r²SCAN run on ZnMgPoTe (Cc, No. 9) finished: mean atomic volume = 32.6 Å3/atom
PBEsol run on perovskite lanthanum scandate, -1.2% [010] uniaxial strain finished: mean atomic volume = 13.0 Å3/atom; vs experiment: unstrained LaScO3 (Pnma): volume = 13.31 Å³/atom (diffraction)
optPBE-vdW run on YTe2 (yttrium telluride) (P4/nmm, No. 129) finished: mean atomic volume = 29.8 Å3/atom
rev-vdW-DF2 run on BeC2 (P42/mnm) finished: mean atomic volume = 9.5 Å3/atom
r2SCAN0 run on Al3NPAs (P3m1, No. 156) finished: mean atomic volume = 17.3 Å3/atom
SevenNet-l3i5 (machine-learned potential) run on Zn2Li2AsP (Cm, No. 8), -1.2% [100] uniaxial strain finished: mean atomic volume = 16.1 Å3/atom
r²SCAN run on Zr2CO (R-3m, No. 166), +1% [0001] uniaxial strain finished: mean atomic volume = 12.7 Å3/atom
MACE-MPA-0+D3(BJ) (machine-learned potential) run on MgZn3O4 (magnesium zinc oxide) (P-4m2, No. 115) finished: mean atomic volume = 12.1 Å3/atom